DFT results

Q: What does DFT-r2SCAN give for AgAl₄ (space group R3̄m) (-2% uniaxial strain along [11-20])?
A: The V/N is 16.1 Å³/atom.

Task: estimate the DFT-PBEsol result for HfNb₂Mo₃ (space group Amm2).
Answer: V/N 16.8 Å³/atom

Q: What does PET-OMat-S (machine-learned potential) give for MoN₂ (molybdenum dinitride) (space group P6₃/mmc) (+0.8% uniaxial strain along [1-100])?
A: The elastic strain energy is 0.793 meV per atom and the uniaxial stress σ (positive in tension) is 3.614 GPa.

Task: estimate the AM05 result for Ba₂BiSbO₆ (space group R3̄).
Answer: highest Γ-point phonon frequency of the simulation cell 635.8 1/cm

Q: What does DFT-PBEsol give for FeAlGe (space group P4/nmm)?
A: The calculated Eg is 0.00 eV.

Q: What does DFT-HSE06 give for ordered SnS₀.₅Se₀.₅ (space group I4₁/amd) (at 2 GPa)?
A: The V/N is 25.1 Å³/atom.

Q: What does DFT-r2SCAN give for Sr₃BSbO₃ (space group P6₃/mmc)?
A: The lowest ω_opt(Γ) (< 0 if imaginary) is 60.38 1/cm, the average lattice thermal conductivity at 300 K is 2.994 W/(m K), the in-plane (⊥ c) lattice thermal conductivity at 300 K is 3.010 W/(m K), the c-axis lattice thermal conductivity at 300 K is 2.961 W/(m K) and the direction-averaged lattice contribution to the thermal conductivity at 300 K with every element isotopically pure is 3.037 W/(m K).

Task: estimate the DFT-PBEsol result for LuSbO₄ (space group P2/c) (on the lattice of LuBiO4) (remark: without LO-TO splitting).
Answer: highest phonon wavenumber at q = 0 (without LO–TO splitting) 670 1/cm

Q: What does r2SCAN+rVV10 give for HfTa₃Ga₂N₂ (space group P3m1) (remark: doubtful: it includes the strain energy of another functional's geometry)?
A: The formation energy from the elements is -0.86 eV per atom.

Task: estimate the DFT-r2SCAN result for BaNiO₃ (barium nickel trioxide) (space group P6₃mc) (+2% biaxial strain in the (0001) plane, other dimensions held) (remark: doubtful).
Answer: ε∞ (isotropic average) 5.419 and directionally averaged long-wavelength refractive index 2.328

Q: What does DFT-HSE06 give for BaCaZnSn (space group F4̄3m) (remark: doubtful: it includes the strain energy of another functional's geometry)?
A: The formation energy from the elements is -0.48 eV per atom.

Q: What does DFT-r2SCAN give for InGaNAs (space group R3m) (-1% biaxial strain in the (0001) plane)?
A: The lattice constant a is 3.701 Å, the lattice parameter c is 38.02 Å, the mass density is 6.041 g cm⁻³, the average nearest-neighbor distance is 2.189 Å, the d_min(In–first shell) is 2.145 Å and the distance from indium to the furthest atom in its first coordination sphere is 2.224 Å.

Task: estimate the DFT-HSE06 result for InAl₃AsSb₃ (space group Cm).
Answer: lowest ω_opt(Γ) (< 0 if imaginary) 43.77 1/cm

Q: What does HSE06+D3(BJ) give for GaAlSeS (space group P3m1) (-3% biaxial strain in the (0001) plane, other dimensions held)?
A: The calculated Eg is 2.02 eV.

Q: What does SCAN0 give for ordered Zn₀.₇₅Cd₀.₂₅Se (space group P4̄3m) (remark: doubtful: it includes the strain energy of another functional's geometry)?
A: The formation energy referenced to the F4̄3m phases of ZnSe and CdSe is 13.01 meV per atom.

Task: estimate the DFT-r2SCAN result for SrPdAs (space group P6₃/mmc).
Answer: mass density 6.257 g cm⁻³, average nearest-neighbor distance 2.762 Å, lattice constant a 4.281 Å, lattice parameter c 8.994 Å and Pd-site bond length averaged over the 3 nearest neighbours 2.472 Å
Experiment gives SrPdAs (P63/mmc) a = 4.242, c = 9.01 Å (295 K, powder XRD).

Q: What does HISS give for KIrTe2 (space group P-3m1)?
A: The calculated minimum direct band gap is 2.291 eV.

Task: estimate the DFT-PBEsol result for MgZn₂Se₃ (space group I4̄m2) (-3% biaxial strain in the (001) plane).
Answer: lowest ω_opt(Γ) (< 0 if imaginary) 59.03 1/cm, average lattice thermal conductivity at 300 K 11.04 W/(m K), in-plane (⊥ c) lattice thermal conductivity at 300 K 12.51 W/(m K) and direction-averaged lattice contribution to the thermal conductivity at 300 K with every element isotopically pure 11.49 W/(m K)
Measurements on unstrained MgZn2Se3 (alloy, P63mc) find a thermal conductivity of 2.287 W/(m K) (295 K, photopyroelectric calorimetry).

Task: estimate the DFT-HSE06 result for BaPdCuGa (space group R3m) (-1.5% biaxial strain in the (0001) plane).
Answer: V/N 23.2 Å³/atom

Task: estimate the AM05 result for hafnon (hafnium(IV) silicate) (+3% shear strain between [110] and [001]).
Answer: calculated Eg 5.41 eV
When unstrained HfSiO4 (amorphous) is measured, the band gap is 6.0 eV.

Task: estimate the DFT-r2SCAN result for Li₂AcInSe₃S (space group Cm).
Answer: lowest ω_opt(Γ) (< 0 if imaginary) 67.70 1/cm, ε∞ (isotropic average) 5.919 and directionally averaged long-wavelength refractive index 2.433

Task: estimate the DFT-PBEsol result for RbIF (space group I4/mmm) (on the lattice of CsIF) (remark: without LO-TO splitting).
Answer: highest phonon wavenumber at q = 0 (without LO–TO splitting) 251 1/cm

Task: estimate the DFT-r2SCAN result for RbScC₂S₆ (space group R3̄).
Answer: highest Γ-point phonon frequency of the simulation cell 897.8 1/cm

Q: What does DFT-PBEsol give for La₃CaMg₂ (space group P4/mmm)?
A: The bulk modulus K is 30 GPa.

Q: What does DFT-r2SCAN give for HgSb₂Se₂Cl₂ (space group C2/m) (+0.8% biaxial strain in the (001) plane)?
A: The elastic strain energy is 0.449 meV per atom and the half-trace of the in-plane stress tensor (compression negative) is 0.302 GPa.

Task: estimate the HSEsol result for VSn₃O₈ (space group Immm).
Answer: largest on-site spin moment 0.879 μ_B

Task: estimate the DFT-HSE06 result for ScInS₂ (space group P6₃/mmc).
Answer: lattice constant a 3.738 Å, lattice parameter c 14.94 Å, mass density 4.113 g cm⁻³, average nearest-neighbor distance 2.731 Å, d_min(S–first shell) 2.590 Å and distance from sulfur to the furthest atom in its first coordination sphere 2.590 Å

Q: What does optB86b-vdW give for ScInAl₂N₄ (space group P2/m) (remark: doubtful)?
A: The CBM effective mass is 0.57 m_e.

Task: estimate the DFT-PBEsol result for CsNbCl6 (space group R-3m).
Answer: elastic stiffness coefficient c11 17.19 GPa, elastic stiffness coefficient c12 6.98 GPa, elastic stiffness coefficient c13 2.40 GPa, elastic stiffness coefficient c33 20.45 GPa and elastic stiffness coefficient c44 -0.95 GPa

Q: What does HSEsol give for TaNi2Si2 (space group I4/mmm) (remark: without LO-TO splitting)?
A: The highest phonon wavenumber at q = 0 (without LO–TO splitting) is 575 1/cm.

Q: What does r2SCAN+rVV10 give for Ta₃S₂ (space group I4/mmm)?
A: The mean density of states in a window of roughly ±0.2 eV centred on EF is 0.419 states/eV per atom.

Task: estimate the DFT-r2SCAN result for B₃N₂P (space group C222).
Answer: CBM effective mass 0.36 m_e